DFT results

Q: What does DFT-HSE06 give for monoclinic ThLaBa₂O₆ (P2₁/c)?
A: The sizes of the largest moments within atomic spheres (O) is 0.16 μB.

Q: What does DFT-HSE06 give for monoclinic AuSO₄ (C2/c)?
A: The sizes of the largest moments within atomic spheres (Au) is 0.57 μB.

Q: What does DFT-HSE06 give for triclinic PdNa₂IBr₆ (P1)?
A: The sizes of the largest moments within atomic spheres (Pd) is 0.54 μB and the sizes of the largest moments within atomic spheres (Br) is 0.13 μB.

Q: What does DFT-HSE06 give for Rb2TlTiI6 (P-1)?
A: The sizes of the largest moments within atomic spheres (Ti) is 0.93 μB.

Q: What does DFT-HSE06 give for cubic MnCu₄Cl₆F (F-43m)?
A: The sizes of the largest moments within atomic spheres (Mn) is 4.39 μB and the sizes of the largest moments within atomic spheres (Cu) is 0.15 μB.

Task: estimate the DFT-HSE06 result for monoclinic Rh₃Na₂O₆ (C2/m).
Answer: sizes of the largest moments within atomic spheres (Rh) 0.36 μB

Task: estimate the DFT-HSE06 result for monoclinic WK₂CsF₆ (P2₁/c).
Answer: sizes of the largest moments within atomic spheres (W) 1.50 μB

Measurements on Cr2F5 (C2/c) find an ordered moment of 3.59 μB (for Cr, 2 K, neutron powder diffraction).
Task: estimate the DFT-HSE06 result for monoclinic Cr₂F₅ (C2/c).
Answer: sizes of the largest moments within atomic spheres (Cr) 3.09 μB

Q: What does DFT-HSE06 give for KHg2ZnF8 (P-1)?
A: The sizes of the largest moments within atomic spheres (Hg) is 0.15 μB and the sizes of the largest moments within atomic spheres (F) is 0.11 μB.

Task: estimate the DFT-HSE06 result for monoclinic CeLaBr₅ (P2₁/m).
Answer: sizes of the largest moments within atomic spheres (Ce) 1.20 μB and sizes of the largest moments within atomic spheres (La) 0.14 μB

Q: What does DFT-HSE06 give for CsTiSnBr6 (C2)?
A: The sizes of the largest moments within atomic spheres (Ti) is 0.87 μB.

Q: What does DFT-HSE06 give for trigonal Mn₂Na₁₄O₉ (P-3)?
A: The sizes of the largest moments within atomic spheres (Mn) is 4.03 μB.

Q: What does DFT-HSE06 give for Cs2NaZrBr6 (Fm-3m)?
A: The sizes of the largest moments within atomic spheres (Zr) is 0.61 μB.

Q: What does DFT-HSE06 give for monoclinic Cu₆La₁₂O₂₅ (C2)?
A: The sizes of the largest moments within atomic spheres (Cu) is 0.97 μB and the sizes of the largest moments within atomic spheres (O) is 0.18 μB.

Task: estimate the DFT-HSE06 result for orthorhombic Fe₂Mg₃O₇ (Cmc2₁).
Answer: sizes of the largest moments within atomic spheres (Fe) 3.31 μB

Q: What does DFT-HSE06 give for RbCr(C2O4)2·2H2O (C2/m)?
A: The sizes of the largest moments within atomic spheres (Cr) is 2.46 μB.

Task: estimate the DFT-HSE06 result for triclinic V₄La₁₁O₂₆ (P-1).
Answer: sizes of the largest moments within atomic spheres (V) 0.38 μB

Q: What does DFT-HSE06 give for Li7IrO6 (R3)?
A: The sizes of the largest moments within atomic spheres (Ir) is 0.90 μB and the sizes of the largest moments within atomic spheres (O) is 0.17 μB.

Q: What does DFT-HSE06 give for monoclinic Ta₂Ce₂O₇Cl₂ (C2/m)?
A: The sizes of the largest moments within atomic spheres (Ce) is 0.95 μB.

Q: What does DFT-HSE06 give for monoclinic CrCaP₄O₁₂ (C2/c)?
A: The sizes of the largest moments within atomic spheres (Cr) is 3.15 μB.

Q: What does DFT-HSE06 give for BaVOF4 (Fdd2)?
A: The sizes of the largest moments within atomic spheres (V) is 0.72 μB and the sizes of the largest moments within atomic spheres (O) is 0.10 μB.

Task: estimate the DFT-HSE06 result for Cs3Co2F9 (C2/c).
Answer: sizes of the largest moments within atomic spheres (Co) 3.12 μB and sizes of the largest moments within atomic spheres (F) 0.16 μB

Task: estimate the DFT-HSE06 result for triclinic TiVP₂O₈ (P1).
Answer: sizes of the largest moments within atomic spheres (V) 2.33 μB and sizes of the largest moments within atomic spheres (Ti) 0.68 μB

Q: What does DFT-HSE06 give for RbCaMnBr5 (C2/c)?
A: The sizes of the largest moments within atomic spheres (Mn) is 4.44 μB.